beta-SrCN2: calculated and measured properties

Lattice constant a
- calculated, PBEsol: 3.946 Å
- calculated, r2SCANh: 3.971 Å
- calculated, PBE: 4.004 Å
- calculated, r2SCAN0: 3.967 Å
- calculated, PBE0: 3.983 Å
- calculated, HSE06: 3.986 Å
- calculated, r2SCAN: 3.975 Å
- calculated, revTPSS: 3.998 Å
- calculated, revPBE: 4.057 Å
- calculated, rVV10: 3.963 Å
- calculated, vdW-DF2: 4.019 Å
- calculated, revPBE+D3: 3.989 Å
- calculated, LDA: 3.878 Å
- calculated, optB88-vdW: 3.95 Å
- experiment: 3.973 Å (293 K, diffraction)

Lattice constant c
- calculated, HSEsol: 14.97 Å
- calculated, LDA: 14.96 Å
- calculated, OFR2: 15.02 Å
- calculated, HSE06: 15.06 Å
- calculated, PBE: 15.16 Å
- calculated, RPBE: 15.25 Å
- calculated, PBE0: 15.05 Å
- calculated, r2SCAN: 15.13 Å
- calculated, optB88-vdW: 15.19 Å
- calculated, r2SCAN+D3: 15.1 Å
- calculated, HSE06+D3: 15.02 Å
- calculated, PBEsol: 15.07 Å
- calculated, MS2: 15.1 Å
- calculated, revPBE+D3: 15.35 Å
- experiment: 15.028 Å (293 K, diffraction)

Volume
- calculated, MS2: 17.18 Å³/atom
- calculated, HSE06: 17.25 Å³/atom
- calculated, revTPSS: 17.41 Å³/atom
- calculated, HSE06+D3: 16.75 Å³/atom
- calculated, rev-vdW-DF2: 17.41 Å³/atom
- calculated, r2SCANh: 17.15 Å³/atom
- calculated, vdW-DF2: 17.93 Å³/atom
- calculated, r2SCAN: 17.19 Å³/atom
- calculated, PBEsol: 16.92 Å³/atom
- calculated, PBE: 17.53 Å³/atom
- calculated, LDA: 16.24 Å³/atom
- calculated, MACE-MPA-0 (machine-learned potential): 17.65 Å³/atom
- calculated, AM05: 17.14 Å³/atom
- calculated, PBE0: 17.24 Å³/atom
- experiment: 17.12 Å³/atom (293 K, diffraction)